formula, space group, system, method, result, experiment
monoclinic K6TaNbSe16, "C2, #5", -, MACE-MPA-0 (machine-learned potential), bulk modulus 15 GPa, -
double perovskite barium zinc tungstate, -, uniaxially strained by +2.4% along [110], GW (G0W0 from PBE), computed band gap 4.29 eV, -
hexagonal CaMnCo10, "P6/mmm, #191", -, PET-OMat-S (machine-learned potential), bulk modulus 132 GPa, -
CaRu2ZrO6, R32, at 5 GPa, MACE-MPA-0 (machine-learned potential), volume 11.0 Å³ per atom, -
anhydrite (anhydrous calcium sulfate), "Cmcm, #63", -1.6% equibiaxial strain in (001), AM05, mean electron mass 0.53 electron masses, -
GeIn2Te4, -, 2D sheet, PBEsol, density of states within about 0.2 eV of the Fermi level 0.212 states/eV per atom; mean in-plane Young's modulus of the sheet 84.00 N/m, -
cubic AlCu, "Pm-3m, #221", -, LDA, density of states within about 0.2 eV of the Fermi level 0.303 states/eV per atom; energy relative to the C2/m structure 85.74 meV/atom, -
trigonal PbSi3C2Ge2, "P3m1, #156", -, GFN1-xTB (tight binding), volume 17.0 Å³ per atom, -
CuAu-ordered InGaP2, P-4m2, -, HSEsol, computed smallest direct gap 1.771 eV, "Ga0.5In0.5P (alloy, F-43m): band gap = 1.9 eV (298 K, direct, random alloy (disordered Ga/In))"
trigonal Zn2NCl, "P3m1, #156", +1% equibiaxial strain in (0001), rSCAN, computed band gap 0.29 eV, unstrained Zn2NCl (Pna21): band gap = 3.21 eV
K5NaSe3, P-62m, at 3 GPa, PBE, lattice constant a 8.658 Å; lattice constant c 4.326 Å; density 2.693 g/cm³; mean distance to the nearest neighbour 3.008 Å; shortest distance from Na to its first shell of neighbours 2.693 Å; longest distance from Na to its first shell of neighbours 2.693 Å, -
rhombohedral ordered Ga0.5Al0.5P, "R3m, #160", -, PBE, density 3.154 g/cm³; mean distance to the nearest neighbour 2.383 Å; lattice constant a 3.895 Å; lattice constant c 19.07 Å; mean distance from the P site to its 4 nearest neighbours 2.385 Å, -
rhombohedral Al2O3 (aluminum(III) oxide), "R3m, #160", uniaxially strained by +0.8% along [0001], LDA, "energy relative to the unstrained cell 0.623 meV/atom; uniaxial stress, positive in tension 2.935 GPa", -
orthorhombic PdPt2Ni, "Pmmm, #47", -, SevenNet-l3i5 (machine-learned potential), energy of formation 0.00 eV per atom, -
CaMgF4, Cmc21, -, PBE, lattice constant a 3.856 Å; lattice constant b 14.78 Å; lattice constant c 5.444 Å; density 3.004 g/cm³; mean distance to the nearest neighbour 2.043 Å; shortest distance from Mg to its first shell of neighbours 1.944 Å, -
hexagonal Zr2PbO3, "P-6m2, #187", -, r2SCAN, density of states within about 0.2 eV of the Fermi level 0.540 states/eV per atom, -